HSE06 predicts that K₂CaPdF₆ (potassium calcium palladium fluoride) (space group R3̄) has a V/N of 16.3 A^3/atom.
PBEsol predicts that LiSrVO₄ (lithium strontium vanadium oxide) (space group P2₁/c) (compare: mixture) has a V_PBEsol of 13.37 A^3/atom and an E_f (PBEsol) of -2.718 eV atom⁻¹.
PBEsol+U+V (U and V by linear response) predicts that MnRuO₄ (manganese ruthenium oxide) (space group I4₁md) (element: Mn) has a largest atomic magnetic moment from PBEsol+U+V of 2.77 μB.
DD-r2SCANH with spin-orbit coupling gives palmierite-type Sr₃(PO₄)₂ a calculated band gap E_g of 9.47 eV.
r²SCAN gives Gd₄N₃H₂F (space group R3m) a ρ_calc of 8.50 g/cm3, a decomposition energy (negative if stable) of 61 meV atom⁻¹ and a cohesive energy (E_coh) of 5.38 eV atom⁻¹.
PBE gives antiperovskite Li₃OBr a V/N of 12.7 A^3/atom. When Li3OBr (Pm-3m) is measured, the volume is 13.35 Å³/atom (diffraction).
HSEsol predicts that ordered Cd₀.₂Zn₀.₈Te (space group I4̄) has a net magnetic moment μ of 0.00 μ_B/atom.
HSE06 predicts that Rb₂GeBr₄ (space group I4/mmm) has a calculated lowest direct bandgap of 1.68 eV.